First-principles data

ordered Hf1.5Zr0.5CN (C2/m) was studied in PBE, where its average DOS within approximately ±0.2 eV of the Fermi level equals 0.239 states/eV per atom.

VNi2Pb (Fm-3m) was studied in PET-OMat-S (machine-learned potential), where its volume equals 15 Å³/atom.

MnAl2Te4 (Fmm2) (ε_biax = -2.4% in the (001) plane, all other strains zero) was studied in AM05+U, where its max. atomic spin moment ms equals 4.471 μ_B.

In3GaN4 (Pm) (-2% biaxial strain in the (001) plane) was studied in PBEsol+D3(BJ), where its E_strained − E_unstrained equals 8.274 meV atom⁻¹ and its mean in-plane normal stress in the tension-positive convention equals -4.661 GPa.

Within PBE, Cr4PtSi (Pccm) is found to have a formation energy per atom of 0.0 eV/atom.

Within PBEsol, La2FeZrS6 (Fm-3m) is found to have a ρ of 5.172 g cm⁻³, a mean nearest-neighbour distance of 2.430 Å, an a of 9.255 Å and an average Zr-site bond length (6 nearest neighbors) of 2.439 Å.

Ga2PAs (Cm) was studied in PBE, where its calculated lowest direct bandgap equals 0.805 eV. Experimentally, GaP0.5As0.5 (alloy, F-43m) has a smallest direct gap of 2.04 eV (polycrystal, 1e+17 carriers per cm³, 300 K, electroreflectance).

Within PBEsol, L21 CrCo2Al (biaxial ε∥ = +1.5%, (111) plane) (remark: doubtful) is found to have an E_strained − E_unstrained of 7.231 meV atom⁻¹.

Within PBE, a nanosheet of ordered GaTe0.5Se0.25S0.25 (uniaxial strain εxx = -2%, x ∥ shortest lattice vector) (remark: doubtful) is found to have an E_vac − E_VBM of 5.3 eV.

Within PBEsol, SnGeSi2O8 (P1) (+2.4% biaxial strain in the (001) plane) is found to have a calculated lowest direct bandgap of 3.187 eV.

Within LDA, VPtTe4 (C2/m) (under uniaxial strain of -1.5% in the [001] direction) is found to have a magnetic moment of 0.2 μB per atom.

Within r²SCAN, Cs5Co2FeO6 (I-42d) is found to have a calculated lowest unoccupied minus highest occupied band energy on the Brillouin-zone sampling grid (can exceed the band gap, 0 if smaller than 0.1 eV) of 1.54 eV.

La2ScTiO6 (P4/mmm) was studied in r²SCAN (remark: doubtful), where its magnetic moment equals 0.1 μB per atom.

Within MACE-MPA-0 (machine-learned potential), V4CN3 (Cmmm) is found to have a formation energy per atom of -0.9 eV/atom.

TiV2NbO8 (C2/m) (biaxial ε∥ = -1%, (010) plane) was studied in PBE, where its a equals 9.249 Å, its lattice parameter b equals 5.958 Å, its lattice constant c equals 4.626 Å, its ρ equals 4.829 g cm⁻³, its mean nearest-neighbour distance equals 1.962 Å and its shortest V nearest-neighbour distance equals 1.953 Å.

hafnium nitride (HfN) (F-43m) (biaxial ε∥ = -2.4%, (001) plane) was studied in PBE, where its volume equals 14 Å³/atom. Experiment gives unstrained HfN (Fm-3m) a volume of 11.53 Å³/atom (diffraction).

Within PET-MAD-S 1.6 (machine-learned potential), B7N4P3 (R3m) (biaxial ε∥ = +0.75%, (0001) plane) is found to have an E_strained − E_unstrained of 1.547 meV atom⁻¹ and a mean in-plane normal stress in the tension-positive convention of 3.840 GPa.

NiFe (C2/m) (under uniaxial strain of -0.8% in the [001] direction) was studied in WC, where its magnetic moment equals 1.6 μB per atom. In experiments on unstrained Fe0.5Ni0.5 (alloy, Fm-3m), the saturation moment per atom is 1.65 μB (magnetisation).

MnFePtNi (Pmmm) was studied in PBE (remark: not the ground state; doubtful: it includes the strain energy of another functional's geometry), where its formation energy per atom equals -0.1 eV/atom.

Within PET-OMat-S (machine-learned potential), CaCd2P2 (P-3m1) (-1% biaxial strain in the (0001) plane) is found to have an E_strained − E_unstrained of 1.864 meV atom⁻¹ and a mean in-plane normal stress in the tension-positive convention of -1.331 GPa.

Within AM05, body-centered cubic magnesium is found to have a volume of 22 Å³/atom. Experimentally, Mg (P63/mmc) has a volume of 23.79 Å³/atom (diffraction).

Within LDA, rock-salt zirconium nitride (biaxial ε∥ = +2%, (001) plane) (remark: without LO-TO splitting) is found to have a highest-frequency Γ mode without LO–TO splitting of 533 cm-1.

PbCdSe2 (R-3m) (-1.5% biaxial strain in the (0001) plane) was studied in PBEsol, where its volume equals 25 Å³/atom.

ScMnCo (Imma) was studied in LDA (remark: not the ground state), where its calculated bandgap equals 0.0 eV.